First-principles data

[PBEsol] IrIn2 (Fm-3m): bulk modulus = 124 GPa
[LDA] TaW2Al (Fm-3m), on the lattice of TaW2Cu: density of states within about 0.2 eV of the Fermi level = 0.863 states/eV per atom, mean Fermi velocity = 4.612 10⁵ m/s
[OFR2] Pt4AgPdPb2 (C2/m), on the lattice of Pt4AgPdGe2: calculated band gap = 0.00 eV
[vdW-DF-cx] TaNb4Ru5 (P2/m), +1.6% uniaxial strain along [001]: density of states within about 0.2 eV of the Fermi level = 0.677 states/eV per atom
[MACE-MPA-0 (machine-learned potential)] Co2Zn2SnSi (Amm2): volume = 15.4 Å³/atom
[BEEF-vdW] BaCuO2 (Cmmm): volume = 16.0 Å³/atom
[r²SCAN] In3Se3S (R-3m): density of states within about 0.4 eV of the Fermi level = 0.324 states/eV per atom, shear modulus (Hill average) = 11.16 GPa, Young's modulus (Hill average) = 31.35 GPa, elastic constant C11 = 72.01 GPa, elastic constant C12 = 43.91 GPa, elastic constant C13 = 44.12 GPa
[PBEsol] Sn2LaTaO6 (R-3): elastic constant C13 = 39.92 GPa, elastic constant C33 = 110.5 GPa, elastic constant C44 = 53.21 GPa, Poisson's ratio (Hill average) = 0.309, longitudinal speed of sound in a polycrystal = 4.162 km/s, transverse speed of sound in a polycrystal = 2.188 km/s
[MS-PBEl] FePt6Zn (P4/mmm): density of states within about 0.2 eV of the Fermi level = 0.749 states/eV per atom, spin polarisation near the Fermi level = 12.75 %, largest spin moment on one atom = 3.426 μB
[r²SCAN] UMo4C4 (I4/m): volume = 12.1 Å³/atom
[r²SCAN] PbTi2SnO6 (Fm-3m): volume = 12.1 Å³/atom
[LDA] C5FeO5 (C2/c): calculated band gap = 3.58 eV
[WC] KAuCl4 (P21/c), +2.4% uniaxial strain along [010], other dimensions held (remark: doubtful): hole mass (harmonic mean over directions) = 3.049 m_e
[LDA] Cu6Pd2Sn3Sb (Pmm2): density of states within about 0.4 eV of the Fermi level = 0.400 states/eV per atom
[LDA] NbGa12 (Im-3): density of states within about 0.4 eV of the Fermi level = 0.427 states/eV per atom
[HSE06] FeC6Sn2N6 (P-3): calculated band gap = 4.73 eV
[LDA] KTlO (C2/m), -0.8% uniaxial strain along [100]: calculated smallest direct gap = 1.611 eV
[r²SCAN] AlN (Fm-3m): mean electron mass = 0.40 m_e
[HSE06] Zn7Al3 (C2/m): density of states within about 0.2 eV of the Fermi level = 0.271 states/eV per atom
[r²SCAN] Hf2Pt3Ni3 (Pmmm): energy of formation = -0.87 eV/atom
[PBEsol] Cu7Fe (Fm-3m) (remark: not the ground state): density = 9.109 g/cm³, mean distance to the nearest neighbour = 2.527 Å, lattice constant a = 7.147 Å, mean distance from the Cu site to its 12 nearest neighbours = 2.527 Å
[PBEsol] IrNiGe2Si2 (R-3m): density of states within about 0.2 eV of the Fermi level = 0.310 states/eV per atom
[HSE06] Ti2Ni4ZnAl (P-3m1), on the lattice of Hf2Ni4ZnAl: density of states within about 0.2 eV of the Fermi level = 0.626 states/eV per atom, shear modulus (Hill average) = 12.07 GPa, Young's modulus (Hill average) = 34.89 GPa, elastic constant C11 = 159.7 GPa, elastic constant C12 = 104.7 GPa, elastic constant C13 = 73.05 GPa
[PBEsol] CaPbC2O6 (R-3): median energy of the optical transitions = 7.514 eV, hole mass (harmonic mean over directions) = 2.804 m_e
[rev-vdW-DF2] Sn3Zr2SSe9 (P3m1), -1.5% uniaxial strain along [11-20]: energy relative to the unstrained cell = 1.846 meV/atom, uniaxial stress, positive in tension = -1.533 GPa
[LDA] Mg2Zn2CdSe4Te (Cm), R3m order with 20% unlike pairs (remark: doubtful: it includes the strain energy of another functional's geometry): energy relative to the Cm order with 47% unlike pairs = 3.902 meV/atom
[r²SCAN+D3(BJ)] TiSn2Se3S3 (R3) (remark: doubtful: the gap is so narrow that the bands may be inverted): mean electron mass = 0.55 m_e
[r²SCAN0] K2LiScBr6 (I4/m), +1.5% biaxial strain in the (001) plane: calculated smallest direct gap = 5.557 eV
[HSE06] La2Ir3CuTl4 (P-4m2): density of states within about 0.2 eV of the Fermi level = 0.360 states/eV per atom
[r²SCAN] Au2Ag2Ga (P4/mbm), -2% uniaxial strain along [110]: volume = 18.5 Å³/atom
[HSE06] vanadium(II) oxide (R-3m), started as R-3m: volume = 8.5 Å³/atom; vs experiment: VO (Fm-3m): volume 8.57 Å³/atom (diffraction)
[HSE06] LaCoAlGa (Cmc2_1): density of states within about 0.2 eV of the Fermi level = 0.318 states/eV per atom